wurtzite gallium arsenide [P6₃mc], (112̄0) face, 6.1 Å thin film
functional: MACE-MPA-0 (machine-learned potential)
surface energy: 0.51 J/m²
experiment: GaAs (F-43m): surface energy = 0.87 J/m² ((110) face, fracture energy, fracture experiments)

orthorhombic MoB₄ (molybdenum tetraboride) [Immm], neutral F interstitial, B-rich case, periodic cell with 25 atoms
functional: LDA
remark: doubtful: it includes the strain energy of another functional's geometry
formation energy: 1.72 eV

ZrGeO₄ (zirconium germanate), (001)-oriented slab, ~10 Å thick
functional: AM05
theoretical smallest direct gap: 3.782 eV

monoclinic HfTiS₂Se₂ [P2/m], 2D slab, N = 2 layers
functional: optB88-vdW
work function: 5.82 eV

tetragonal MgCd₂ZnSe₄ [I4̄], neutral vacancy on the Cd sublattice (site 2 of 2), supercell size: 32 atoms, reference: pure elements
functional: MACE-MPA-0 (machine-learned potential)
formation energy: 2.17 eV

orthorhombic Hf₃Zr₃Si₂O₁₆ [F222]
functional: GGA-PBE
remark: doubtful: it includes the strain energy of another functional's geometry
energy of mixing from Zr3SiO8 and Hf3SiO8 in the P-43m structure: 0.342 meV/atom

Ge3C [P3m1], (11-20) surface, 7.1 Å film
functional: GGA-PBE
ionization potential: 4.27 eV

tetragonal Si (silicon) [I4₁/amd], neutral monovacancy, in-plane strain: +1% biaxial, plane: (001), cell size: 32 atoms, μ_i = μ_i(pure element)
functional: optB88-vdW
remark: doubtful: it includes the strain energy of another functional's geometry
formation energy: 3.75 eV
experiment: Si (Fd-3m): vacancy formation energy = 3.6 eV (EPR)

monoclinic GaSc₅N₆ [Pm], neutral vacancy on the N sublattice (site 5 of 6), supercell size: 24 atoms, reference: pure elements
functional: PET-OMat-S (machine-learned potential)
formation energy: 2.42 eV

tetragonal Ag₂AlGaTe₄ [I4̄], neutral Al self-interstitial, supercell size: 32 atoms, reference: pure elements
functional: rSCAN
remark: doubtful: it includes the strain energy of another functional's geometry
formation energy: 2.07 eV

monoclinic Bi₂Sb₂Se₃Te₂S [Cm]
functional: r2SCAN+D4
remark: doubtful: the gap is so narrow that the bands may be inverted
hole mass (harmonic mean over directions): 0.139 m_e

B2 ScAg, (110) face, 12.0 Å thin film
functional: PW91
theoretical band gap: 0.00 eV

trigonal ordered Sn₀.₂₅Ge₀.₇₅ [P3̄m1], (101̄0) face, d_slab = 10.8 Å, hydrogen termination
functional: r²SCAN
surface energy relative to the bulk and H2 molecules: 0.285 J/m²

trigonal TaCrN₂ [P3m1]
functional: SCAN
net magnetic moment: 0.38 μB per atom

trigonal VSiC₂ [P3m1], substitutional Ga impurity at the Si site (site 2 of 2), 1 out of 8
functional: r²SCAN
lattice constant a: 3.138 Å
lattice constant c: 10.32 Å
mean distance from the doped site to its 4 nearest neighbours: 2.013 Å
change in volume per atom: 1.036 %

tetragonal Na₂Ga₃ [I4/mmm]
functional: LDA
theoretical band gap: 0.00 eV

orthorhombic ordered Sc₀.₅Al₀.₅N [Cmmm], neutral vacancy on the Al sublattice, in-plane biaxial strain of +1.6%, (110) orientation (pseudocubic {100}), 32-atom simulation cell
functional: LDA
remark: doubtful
net spin moment of the cell: 0.914 μB

C49 titanium disilicide, (001) face, 7.1 Å thin film
functional: LDA
mean distance to the nearest neighbour: 2.437 Å
distance between the film's outermost nuclei: 5.498 Å
shortest distance between two atoms: 2.353 Å

2H-copper gallium oxide [P6₃/mmc], neutral Li interstitial, supercell size: 32 atoms, reference: pure elements
functional: PET-MAD-S 1.6 (machine-learned potential)
formation energy: 0.11 eV

orthorhombic ordered WGe₀.₅Si₁.₅ [Cmmm]
functional: GGA-PBEsol
lattice constant a: 4.568 Å
lattice constant b: 7.905 Å
lattice constant c: 9.138 Å
density: 10.56 g/cm³
mean distance to the nearest neighbour: 2.603 Å
shortest distance between two atoms: 2.588 Å

2H-WSSe [P6₃mc], 2D slab, N = 2 layers
functional: AM05
theoretical smallest direct gap: 1.201 eV
experiment: WSSe (alloy, P63/mmc): optical gap = 1.77 eV (1 layer, micro-photoluminescence peak)

orthorhombic ordered Ta₀.₅Nb₀.₅P [Imm2], (100) face, 8.3 Å thin film
functional: r²SCAN
work function: 4.72 eV

monoclinic SnBiSbTe₄ [C2/m], 2D slab, N = 2 layers
functional: LDA
electron affinity: 4.65 eV

Ag3PO4 [P-43n]
functional: GGA-PBE
volume: 14.2 Å³ per atom
experiment: volume = 13.68 Å³/atom (diffraction)